First-principles data

crystal, space group, system, experiment, method, remark, result
As1 Ga1 In2 P2, Cm, "neutral In monovacancy (site 1 of 4), 36-atom cell", -, MS1, "doubtful: the moment doesn't fit the electron count, so bands are partly filled on this k-mesh", theoretical widest band gap in the vicinity of the Fermi level 0.387 eV; theoretical HOMO-LUMO energy gap ΔE_HL 0.000 eV
O5 Si1 W1, C2/c, "Ga-on-Si substitution, 1 in 4", -, SCAN+rVV10, -, theoretical widest band gap in the vicinity of the Fermi level 2.891 eV; theoretical HOMO-LUMO energy gap ΔE_HL 0.000 eV
Al2 Mg1 Se4, I-4, "neutral Al monovacancy (site 1 of 2), 35-atom cell", -, DFT-LDA, -, theoretical widest band gap in the vicinity of the Fermi level 1.025 eV; theoretical HOMO-LUMO energy gap ΔE_HL 0.311 eV
Ni1 S4 Zr2, Cm, "neutral Zr on the Ni site, 35-atom cell", -, PBE0-1/3, -, theoretical widest band gap in the vicinity of the Fermi level 1.171 eV; theoretical HOMO-LUMO energy gap ΔE_HL 1.171 eV
scheelite-type lutetium vanadate, -, "Bi-on-Lu substitution, 1 in 8", undoped LuVO4 (I41/amd): band gap 3.76 eV (optical absorption), HSE06 hybrid DFT, -, theoretical widest band gap in the vicinity of the Fermi level 3.814 eV; theoretical HOMO-LUMO energy gap ΔE_HL 3.814 eV
Cs3 Mn1 O3, P1, "neutral Cs monovacancy (5-fold site), 28-atom cell", -, M06-SX, -, theoretical widest band gap in the vicinity of the Fermi level 2.738 eV; theoretical HOMO-LUMO energy gap ΔE_HL 2.738 eV; net magnetic moment of the simulation cell (spin only) 1 μ_B; maximum local spin moment 3.696 μ_B
Cu1 Mg1 O4 V1, Cmcm, "Ge-on-vanadium substitution, 1 in 6", -, HSE06 hybrid DFT, -, theoretical widest band gap in the vicinity of the Fermi level 1.566 eV; theoretical HOMO-LUMO energy gap ΔE_HL 0.794 eV; net magnetic moment of the simulation cell (spin only) 1 μ_B; maximum local spin moment 0.746 μ_B
Ca4 N4 Ti1, P-1, "Ta-on-Ti substitution, 1 in 4", -, r2SCAN+rVV10, doubtful, theoretical widest band gap in the vicinity of the Fermi level 1.674 eV
Hg4 S2 Se1 Te1, I-42m, "neutral S monovacancy, 32-atom cell", -, evGW@r2SCAN, doubtful, theoretical widest band gap in the vicinity of the Fermi level 0.518 eV; theoretical HOMO-LUMO energy gap ΔE_HL 0.518 eV
Al1 Hf1 Nb1 O6, P42nm, "neutral Nb on the Hf site, 36-atom cell", -, DFT (PBEsol), -, theoretical widest band gap in the vicinity of the Fermi level 1.786 eV; theoretical HOMO-LUMO energy gap ΔE_HL 0.198 eV
B20 RuGe, -, "Sn-on-Ge substitution, 12.5% Sn", "undoped RuGe (B20 cubic, P213): band gap 0.15 eV (ceramic, electrical resistivity)", HSE06 hybrid DFT, -, theoretical widest band gap in the vicinity of the Fermi level 0.560 eV; theoretical HOMO-LUMO energy gap ΔE_HL 0.560 eV
Al6 As1 Sb5, C2, "P-on-Sb substitution (site 2 of 3), 1 in 20", -, B3LYP, -, theoretical widest band gap in the vicinity of the Fermi level 2.273 eV; theoretical HOMO-LUMO energy gap ΔE_HL 2.273 eV
Ge3 N8 Si2 Sn1, C2/m, "neutral Si on the Ge site (6-fold site), 28-atom cell", -, HISS, -, theoretical widest band gap in the vicinity of the Fermi level 3.859 eV; theoretical HOMO-LUMO energy gap ΔE_HL 3.859 eV
LMP (LiMnPO4), Cmcm, "Fe-on-Mn substitution, 1 in 4", -, DD-RSH-CAM, not the ground state; doubtful, theoretical widest band gap in the vicinity of the Fermi level 6.736 eV
SrY2Te4, P2/m, "neutral Y vacancy (site 1 of 2), 28-atom cell", -, DSH, -, theoretical widest band gap in the vicinity of the Fermi level 0.679 eV; theoretical HOMO-LUMO energy gap ΔE_HL 0.000 eV
Hf2 O9 Pb3 Sn1, P3m1, -, -, HSE12s, -, theoretical widest band gap in the vicinity of the Fermi level 4.332 eV; theoretical HOMO-LUMO energy gap ΔE_HL 4.332 eV
Cd1 Hg1 Mg2 Se4, I-42m, "Au-on-Hg substitution, 1 in 4", -, HSE06 hybrid DFT, -, theoretical widest band gap in the vicinity of the Fermi level 1.265 eV; theoretical HOMO-LUMO energy gap ΔE_HL 0.000 eV; maximum local spin moment 0.225 μ_B
Cd8 S7 Se1, Pmm2, "neutral Cd monovacancy (site 1 of 6), 32-atom cell", -, r2SCAN+D3(BJ)-ATM, -, theoretical widest band gap in the vicinity of the Fermi level 1.564 eV; theoretical HOMO-LUMO energy gap ΔE_HL 0.000 eV
Al1 Li5 S4, P21/m, "Ge-on-Al substitution, 1 in 4", -, r2SCAN+D3(BJ)-ATM, -, theoretical widest band gap in the vicinity of the Fermi level 1.928 eV; theoretical HOMO-LUMO energy gap ΔE_HL 0.392 eV
Ca1 Pb7 Se8, P4/mmm, far pair, -, HSE06 hybrid DFT, -, theoretical widest band gap in the vicinity of the Fermi level 0.833 eV; theoretical HOMO-LUMO energy gap ΔE_HL 0.833 eV
MgSiPAs, I212121, "Sb substituting for As, 1 in 10", -, vdW-DF-cx, -, theoretical widest band gap in the vicinity of the Fermi level 1.238 eV; theoretical HOMO-LUMO energy gap ΔE_HL 1.238 eV
Ge6 S3 Se1 Te2, Pm, "neutral Te on the Se site, 48-atom cell", -, HISS+SOC, -, theoretical widest band gap in the vicinity of the Fermi level 0.766 eV; theoretical HOMO-LUMO energy gap ΔE_HL 0.766 eV
Ge11Si5, Cm, -, -, mBEEF, -, theoretical widest band gap in the vicinity of the Fermi level 0.930 eV; theoretical HOMO-LUMO energy gap ΔE_HL 0.930 eV
As1 Ga5 In3 P7, Cm, -, -, HSE06 hybrid DFT, -, theoretical widest band gap in the vicinity of the Fermi level 1.787 eV; theoretical HOMO-LUMO energy gap ΔE_HL 1.787 eV